YB6 (Pm-3m, cubic) by r2SCAN0 => Debye temperature TD 729 K [experiment: Debye temperature = 706 K (CaB6-type cubic, single crystal, calorimetric, low-temperature specific heat)]